DFT results

crystal  symmetry  system  method  remark  result  experimental value
O₄Rb₃Tc  #121  -1% uniaxial deformation along [100]  mBJ  doubtful  directionally averaged hole effective mass (harmonic mean) 8.486 m_e  -
CrO₃Si  #51  same cell size and shape as ZnSiO₃  rev-vdW-DF2  doubtful  directionally averaged hole effective mass (harmonic mean) 2.338 m_e  -
Cu₅La  #216  -  r2SCAN+SOC  -  density of electronic states g(E) within roughly 0.2 eV on either side of the Fermi level 0.482 states/eV per atom  -
Mo₃Ta  #225  -  r2SCAN  -  E_form -0.12 eV atom⁻¹  -
Gd₃O₃Sb  #12  P = 10 GPa  PBEsol  not the ground state  net magnetic moment μ 3.00 μ_B/atom  -
ZnAl4As4S  R3m  -  r2SCAN  -  atomic volume 22.3 Å3/atom  -
Pb2Cd2SnSe5  C2/m  -  PBEsol  -  atomic volume 25.5 Å3/atom  -
TiAl2  I41/amd  -  r2SCAN  -  lattice parameter a 3.948 Å; c lattice constant 24.16 Å; mass density 3.592 g/cc; mean nearest-neighbor separation 2.726 Å; shortest Ti–X distance (X in the first shell) 2.728 Å; maximum first-shell Ti–neighbour separation r_max 3.011 Å  a = 3.976, c = 24.36 Å (HfGa2 type), density 3.512 g/cm³ (X-ray density)
Cr₄Mo₅Nb  #123  -  GAM  -  density of electronic states g(E) within roughly 0.2 eV on either side of the Fermi level 0.708 states/eV per atom  -
AlSTe  #14  -  HSE06  -  calculated E_gap 0.00 eV  -
C₇H₉N  #43  -  rVV10  -  atomic volume 8.9 Å3/atom  volume 9.48 Å³/atom (120 K, diffraction)
CTe₂  #60  P = 2 GPa  LDA  doubtful: it includes the strain energy of another functional's geometry  H − H(P42/mnm) -53.76 meV per atom  -
CaTi2O4  Cmcm  -0.5% biaxial strain in the (001) plane  PBEsol  -  density of electronic states g(E) within roughly 0.4 eV on either side of the Fermi level 0.418 states/eV per atom; strain energy Es 0.663 meV per atom; direction-averaged in-plane stress σip (positive for tension) -1.762 GPa  -
AuCu2Ag  P4/mmm  -  HSE06  -  atomic volume 14.8 Å3/atom  -
Nb3WSi2C6  P3m1  +3% shear strain between [11-20] and [0001]  MN15-L  doubtful: the average over energy may be far from the value at the Fermi level itself, and can even change the other way  density of electronic states g(E) within roughly 0.4 eV on either side of the Fermi level 0.422 states/eV per atom  -
As₃CdCsO₆  #146  -  PBEsol  -  atomic volume 19.9 Å3/atom  -
Au₃BaSr  #38  P = 4 GPa  r2SCAN  -  atomic volume 26.9 Å3/atom  -
GaO₆ScY₂  #148  -  SevenNet-l3i5+D3(BJ) (machine-learned potential)  -  c44 45.45 GPa; Poisson's ratio (Hill) 0.301; longitudinal wave speed cL in a polycrystal 6.394 km/s; isotropic aggregate VS 3.412 km/s; Debye temperature (elastic) 495.6 K  -
Cu₂O₂Sr  #141  -  PBEsol  -  effective mass of electrons 0.30 m_e  -
AgSbSe  Pnma  -0.8% uniaxial strain along [001]  HSE06  -  maximum first-shell Sb–neighbour separation r_max 2.886 Å  -
Mn₄NbTi₃  #47  [010], [100] shear strain component = +4.5%  PBEsol  -  calculated E_gap 0.00 eV  -
Br₆C₃  #2  -  HSE06+D3(BJ)  -  calculated smallest valence-to-conduction band gap at the same k-point 3.509 eV  -
cubic GeO₃Ti  -  -  QSGW  -  calculated smallest valence-to-conduction band gap at the same k-point 3.406 eV; 50th-percentile optical transition energy 6.037 eV  -
IrAl8  I4/mmm  -0.75% biaxial strain in the (110) plane  HSE06  -  atomic volume 15.2 Å3/atom  -